First-principles data

diamond-cubic Ge
functional: LDA
mean atomic volume: 21.9 A^3/atom
expt.: volume 22.63 Å³/atom (diffraction)

SO3 (space group R-3c, no. 167)
functional: LDA
mean atomic volume: 7.7 A^3/atom
expt.: SO3 (Pna21): volume 14.34 Å³/atom (diffraction)

Bi2Sb2Se3Te3 (space group C2/m, no. 12)
functional: r2SCAN+D3(BJ)
mean atomic volume: 30.9 A^3/atom

hcp Zn (space group P63/mmc)
functional: LDA
mean atomic volume: 13.9 A^3/atom
expt.: volume 15.21 Å³/atom (diffraction)

ZnCu3Ce2 (space group Cm, no. 8)
functional: MACE-MPA-0 (machine-learned potential)
mean atomic volume: 19.4 A^3/atom

Ti2PbBaO6 (space group P4mm, no. 99)
functional: PBEsol
mean atomic volume: 12.5 A^3/atom

SnHf3Y4O14 (space group R-3m, no. 166)
functional: PBE
mean atomic volume: 13.3 A^3/atom

FeNi (space group C2/m, no. 12)
functional: PBEsol
mean atomic volume: 10.8 A^3/atom
expt.: FeNi (P4/mmm): volume 11.49 Å³/atom (diffraction)

CaMg2Bi2 (space group P-3m1)
functional: PBEsol
mean atomic volume: 29.5 A^3/atom
expt.: volume 29.57 Å³/atom (173 K, diffraction)

SnSi4C5 (space group Cm, no. 8)
functional: GFN1-xTB (tight binding)
mean atomic volume: 11.6 A^3/atom

WRe2O9 (space group P-3m1, no. 164)
functional: MACE-MPA-0 (machine-learned potential)
mean atomic volume: 13.9 A^3/atom

Ta2YLaO8 (space group Cm, no. 8)
functional: PBE
mean atomic volume: 16.1 A^3/atom

BiSbSeTe2 (space group P21/m)
functional: MACE-MPA-0+D3(BJ) (machine-learned potential)
mean atomic volume: 31.1 A^3/atom

InBi2Sb3Te9 (space group Cm, no. 8)
functional: PBE+D3(BJ)
mean atomic volume: 32.0 A^3/atom

Ti2SiGe3 (space group P2/c, no. 13)
functional: PBEsol
mean atomic volume: 15.1 A^3/atom

GaAl3O6 (space group R3, no. 146)
functional: PBEsol
mean atomic volume: 8.8 A^3/atom

Zn3MgS2Se2 (space group P3m1, no. 156)
functional: PBE
mean atomic volume: 22.6 A^3/atom

NiMnP (space group Pnma, no. 62)
functional: PET-OMat-S (machine-learned potential)
mean atomic volume: 11.3 A^3/atom

Ge2CSi3N8 (space group Pm, no. 6)
functional: SevenNet-l3i5 (machine-learned potential)
mean atomic volume: 10.6 A^3/atom

Ga2Al3InN6 (space group Cm, no. 8)
functional: MACE-MPA-0 (machine-learned potential)
mean atomic volume: 11.8 A^3/atom

chalcopyrite SnZnAs2
functional: r2SCAN
mean atomic volume: 25.3 A^3/atom
expt.: volume 25.04 Å³/atom (diffraction)

t-ZrO2
functional: r2SCAN
mean atomic volume: 11.3 A^3/atom
expt.: volume 11.16 Å³/atom (diffraction)

GaIn5PSb2As3 (space group Cm, no. 8)
functional: PBE
mean atomic volume: 30.2 A^3/atom

Sb2AsPF (space group C2/m, no. 12)
functional: revPBE+D3(BJ)
mean atomic volume: 20.9 A^3/atom